Q: What does optB88-vdW give for hexagonal Ca3ZnAl3Ge2 in #189?
A: The formation enthalpy is -0.52 eV atom⁻¹.

Q: What does DFT-HSE06 give for K3BP2 in C2/c?
A: The cell parameter a is 9.456 Å, the lattice parameter b is 8.905 Å, the c lattice constant is 8.923 Å, the D_calc is 1.795 g/cm^3, the mean nearest-neighbour distance is 2.454 Å and the angle β between the conventional lattice vectors a and c is 110.6 deg.
As measured, it has a = 9.362, b = 8.894, c = 9.013 Å (on the paper's own axes). As measured, K3BP2 (monoclinic) has a density of 1.802 g/cm³ (single crystal, X-ray density).